Computed values

| formula | symmetry | case | functional | remark | result | observed |
|---|---|---|---|---|---|---|
| Ge3Si7 | C2, #5 | neutral Ge-on-Si antisite defect (Ge_{Si}) (site 3 of 4), cell size N_atoms = 30 | DFT (LDA) | - | calculated width of the largest electronic gap close to EF 0.550 eV; calculated highest occupied to lowest unoccupied eigenvalue gap 0.550 eV | Si0.7Ge0.3 (alloy, amorphous): optical gap = 1.55 eV (film, hydrogenated (a-Si1-xGex:H), glow discharge) |
| GeS2Sn | Pmc2_1, #26 | 2D sheet, 1 monolayer | HSE06@PBE | doubtful | E_vac − E_CBM 3.34 eV | - |
| CsGdCdTe3 | Cmcm | neutral Te interstitial, 36-atom cell | hybrid DFT (HSE06) | - | largest on-site spin moment 6.885 μ_B | - |
| GaAl2P3 | - | (010) film, about 12 Å thick ({110} on the underlying cubic axes), with As for the outermost P | HSE06@PBE | - | E_vac − E_VBM 5.71 eV | - |
| BAs | Fmm2 | sheet, 1 layer | hybrid DFT (HSE06) | - | E_vac − E_VBM 5.23 eV | - |
| rubidium indium sulfide RbInS2 | I-42d, #122 | (110) slab, 7.8-Å-thick slab | HSE06@PBE | - | E_vac − E_VBM 5.57 eV | - |
| MgZn2O3 | Imm2 | (010) surface, 19.4 Å film | PBE0@PBE | - | calculated bandgap 4.02 eV | MgZn2O3 (alloy, P63mc): band gap = 3.99 eV (film, optical transmission) |
| CdO7Si2Sn | C2, #5 | In dopant on a Si site (In_{Si}), 1/6 substitution | DFT (PBEsol) | doubtful | ΔE_sub 6.97 eV | - |
| GeSiN2O | P21 | (100) surface, 9.6 Å film | PW91 | - | E_vac − E_CBM 3.91 eV | - |
| TiAl2 | Cmmm | (100) surface, 3.9 Å film | DFT (LDA) | - | work function φ 4.22 eV | - |
| barium tantalum oxide BaTaO3 | Pm-3m, #221 | - | DFT (PBE) | doubtful | electronic density of states near the Fermi level (within about 0.4 eV) 0.266 states/eV per atom | - |
| intermetallic CrFe3 | Fm-3m, #225 | - | DFT (r2SCAN) | doubtful | calculated bandgap 0.00 eV | - |
| SeTeTi | - | 2D sheet | DFT (PBEsol) | - | average in-plane Young's modulus of the sheet 33.11 N/m | - |
| titanium palladium silicide TiPdSi2 | P2_1/m, #11 | - | DFT (PBE) | - | volume 15.2 Å³/atom | - |
| gallium aluminum oxide Ga3AlO6 | R3, #146 | N dopant on an O site (N_{O}) (site 1 of 2), doped with 16.7% nitrogen | DFT (PBE) | - | a 5.055 Å; unit cell dimension c 13.58 Å; average bond length at the dopant site (4 nearest neighbors) 2.059 Å; change in average atomic volume 2.319 % | - |
| SeTeZr | P3m1, #156 | 2D sheet, 3-layer | PW91 | - | electronic density of states near the Fermi level (within about 0.2 eV) 0.253 states/eV per atom | - |
| IrCo2Pt | I-4m2 | (100) surface, 3.7 Å film | SevenNet-l3i5 (machine-learned potential) | - | surface energy γ 1.65 J m⁻² | - |
| intermetallic TiAg | P4/nmm, #129 | - | SevenNet-l3i5 (machine-learned potential) | - | formation enthalpy -0.09 eV per atom | formation enthalpy = -3.199 kJ/mol (powder, direct synthesis calorimetry) |
| vanadium cobalt nickel silicide V2CoNiSi2 | P-4m2, #115 | neutral Si-on-Ni antisite defect (Si_{Ni}), 24-atom supercell, elemental reference states | SevenNet-0 (machine-learned potential) | - | formation enthalpy 0.77 eV | - |
| AsNi2Sb | P-6m2, #187 | (11-20) slab, 3.8-Å-thick slab | DFT (PBEsol) | - | work function φ 4.44 eV | - |
| 21R-SiC | R3m | N substituting for C (site 7 of 7), 14.3% N | DFT (PBEsol) | - | a 3.075 Å; unit cell dimension c 52.35 Å; average bond length at the dopant site (4 nearest neighbors) 1.870 Å; change in average atomic volume -1.390 % | - |
| wurtzite AlP | P63mc | (11-20) surface, 3.9 Å film | DFT (PBEsol) | - | surface energy γ 0.79 J m⁻² | - |
| calcium magnesium antimonide CaMg2Sb2 | P-3m1, #164 | (0001) slab, 15.2-Å-thick slab | DFT (PBE) | - | E_vac − E_CBM 2.76 eV | - |
| zircon-type thorium silicate | - | (110) slab, 12.6-Å-thick slab | hybrid DFT (HSE06) | - | E_vac − E_CBM 2.22 eV | - |
| hexagonal lanthanum oxysulfide | - | (11-20) slab, 10.2-Å-thick slab | DFT (PBE) | - | calculated minimum direct band gap 2.555 eV | - |
| silver iodide (AgI) | I4/mmm, #139 | S dopant on an I site (S_{I}), 1-in-16 doping, with -0.8% equibiaxial strain parallel to (001) | PET-OMat-S (machine-learned potential) | - | ΔE_sub 0.63 eV | - |
| BiGeSbTe4 | Pm, #6 | - | rev-vdW-DF2 | - | average layer spacing d_avg 13.82 Å | - |
| hafnium zirconium nitride HfZr2N3 | P-3m1, #164 | (10-10) slab, 11.1-Å-thick slab | DFT (PBEsol) | - | electronic density of states near the Fermi level (within about 0.2 eV) 0.366 states/eV per atom | - |
| rock-salt SrTe | Fm-3m | Zn substituting for Sr, 1 in 16 | PET-MAD-S 1.6 (machine-learned potential) | - | ΔE_sub 4.21 eV | - |
| gallium aluminum antimonide GaAlSb2 | P3m1, #156 | - | DFT (PBEsol) | - | a 4.329 Å; unit cell dimension c 7.118 Å; ρ 4.891 g/cm^3; mean NN distance 2.654 Å; average bond length from Sb to its 4 closest atoms 2.657 Å | - |
| PbSi5 | P3m1 | Al substituting for Pb, 1 in 4 | MACE-MPA-0 (machine-learned potential) | - | ΔE_sub -1.02 eV | - |
| zinc cadmium telluride Zn3CdTe4 | P-43m, #215 | - | DFT (PBE) | - | ρ 5.505 g/cm^3; mean NN distance 2.702 Å; a 6.274 Å; average bond length from Cd to its 4 closest atoms 2.818 Å; average bond length from Zn to its 4 closest atoms 2.685 Å | - |